Computed values

Crystal  Space group  Case  Functional  Remark  Result  experimental value
Al2Bi2BaO7  No. 155  -  HSE06  -  theoretical VBM–CBM gap 4.64 eV  -
Co3CuAl3  R3m  +3% uniaxial strain along [0001]  PBEsol  doubtful  electronic DOS in a window of about ±0.2 eV centered on the Fermi energy 0.712 states/eV per atom; spin polarisation near the Fermi level -33.57 %; max. atomic spin moment m_s 1.717 μB; elastic strain energy 8.412 meV per atom; uniaxial stress (+ tensile, − compressive) 7.019 GPa  -
Ir2Nb5Ta  No. 115  -  SevenNet-l3i5 (machine-learned potential)  -  minimum optical phonon frequency ω_min at the Γ point (imaginary modes negative) 45.83 1/cm  -
AuV8  No. 139  +2% uniaxial strain along [001], other dimensions held  r2SCAN  -  mean distance to the closest neighbouring atom 2.563 Å; shortest bond length from Au to its first coordination sphere 2.707 Å; first-shell Au bond distance (max.) 3.153 Å  -
UPO  No. 129  -  PBEsol+U  -  magnetic moment 0.73 μB per atom  -
Cu2Sb-type MnAlGe  P4/nmm  -2.25% biaxial strain in the (001) plane  LDA  -  electronic DOS in a window of about ±0.2 eV centered on the Fermi energy 0.627 states/eV per atom; spin polarisation near the Fermi level -48.96 %; max. atomic spin moment m_s 1.712 μB  unstrained MnAlGe (P4/nmm): ordered moment = 1.4 μB (powder, for Mn, neutron diffraction)
Ga2Hf  No. 63  -  optB88-vdW  doubtful: it includes the strain energy of another functional's geometry  enthalpy of formation -0.32 eV atom⁻¹  -
Na3PuO4  Fmmm  +1.2% biaxial strain in the (001) plane  SOGGA  -  max. atomic spin moment m_s 3.302 μB  -